rhombohedral zinc germanium dinitride (space group R3m) by r²SCAN => volume per atom 11.5 Å³ per atom; vs measured: ZnGeN2 (Pna21): volume 11.40 Å³/atom (diffraction)
HfZr4Se10 (space group I4/m) by SevenNet-0 (machine-learned potential) => elastic stiffness coefficient c44 11.69 GPa